{"formula": "BeGeAsP", "sg": "#9", "xc": "r²SCAN+rVV10", "modulus of rigidity [GPa]": 65, "elastic modulus [GPa]": 155}
{"formula": "Nb3Mo2Ru", "sg": "#164", "xc": "r2SCAN", "modulus of rigidity [GPa]": 102, "elastic modulus [GPa]": 268}
{"formula": "Sr2GeS4", "sg": "#40", "xc": "r2SCAN", "modulus of rigidity [GPa]": 19, "elastic modulus [GPa]": 49}
{"formula": "CoIn", "sg": "P6/mmm", "xc": "r2SCAN", "modulus of rigidity [GPa]": 47, "elastic modulus [GPa]": 122}
{"formula": "SrBe2N2", "sg": "I4/mcm", "xc": "r2SCAN", "modulus of rigidity [GPa]": 75, "elastic modulus [GPa]": 184}
{"formula": "RbNa2YI6", "sg": "#5", "xc": "r²SCAN+rVV10", "modulus of rigidity [GPa]": 6, "elastic modulus [GPa]": 15}
{"formula": "Cu3AsS4", "sg": "#31", "xc": "r²SCAN+rVV10", "modulus of rigidity [GPa]": 37, "elastic modulus [GPa]": 97, "measured": "Cu3AsS4 (phase not stated): shear modulus 47.5 GPa (298 K, ultrasound), Young's modulus 132 GPa (298 K)"}
{"formula": "NbVCo", "sg": "#63", "xc": "r2SCAN", "modulus of rigidity [GPa]": 86, "elastic modulus [GPa]": 225}
{"formula": "Sr2GaGeN", "sg": "#11", "xc": "r²SCAN+rVV10", "modulus of rigidity [GPa]": 38, "elastic modulus [GPa]": 92}
{"formula": "Pt3Cu4Zn", "sg": "Immm", "xc": "r2SCAN", "modulus of rigidity [GPa]": 59, "elastic modulus [GPa]": 161}
{"formula": "InV2O5", "sg": "#63", "xc": "r2SCAN", "modulus of rigidity [GPa]": 65, "elastic modulus [GPa]": 173}
{"formula": "Ba3Ta2O8", "sg": "I41/a", "xc": "r2SCAN", "modulus of rigidity [GPa]": 38, "elastic modulus [GPa]": 101}
{"formula": "RbMoBr6", "sg": "#166", "xc": "r²SCAN+U+rVV10", "modulus of rigidity [GPa]": 7, "elastic modulus [GPa]": 17}
{"formula": "Ta7B4C4", "sg": "#71", "xc": "r2SCAN", "modulus of rigidity [GPa]": 216, "elastic modulus [GPa]": 530}
{"formula": "Ti4V3", "sg": "#166", "xc": "r2SCAN", "modulus of rigidity [GPa]": 41, "elastic modulus [GPa]": 111}
{"formula": "Ba3V4O13", "sg": "#15", "xc": "r²SCAN+U", "modulus of rigidity [GPa]": 15, "elastic modulus [GPa]": 41}
{"formula": "Hf3TaRu4", "sg": "#123", "xc": "r2SCAN", "modulus of rigidity [GPa]": 95, "elastic modulus [GPa]": 250}
{"formula": "Ba2ZnS3", "sg": "#62", "xc": "r2SCAN", "modulus of rigidity [GPa]": 27, "elastic modulus [GPa]": 68}
{"formula": "titanium tin carbide MAX phase", "xc": "r2SCAN", "modulus of rigidity [GPa]": 100.2, "elastic modulus [GPa]": 245, "measured": "shear modulus 83.9 GPa, Young's modulus 207.4 GPa"}
{"formula": "KRh2P2", "sg": "#139", "xc": "r2SCAN", "modulus of rigidity [GPa]": 37, "elastic modulus [GPa]": 92}
{"formula": "calcium metaborate", "sg": "#14", "xc": "r²SCAN+U", "modulus of rigidity [GPa]": 107, "elastic modulus [GPa]": 265}
{"formula": "Li5Cu6(P2O7)4", "sg": "#2", "xc": "r²SCAN+U", "modulus of rigidity [GPa]": 44, "elastic modulus [GPa]": 112}
{"formula": "Hf3SiO", "sg": "#63", "xc": "r2SCAN", "modulus of rigidity [GPa]": 101, "elastic modulus [GPa]": 253}
{"formula": "Ti6C4As", "sg": "#63", "xc": "r2SCAN", "modulus of rigidity [GPa]": 145, "elastic modulus [GPa]": 352}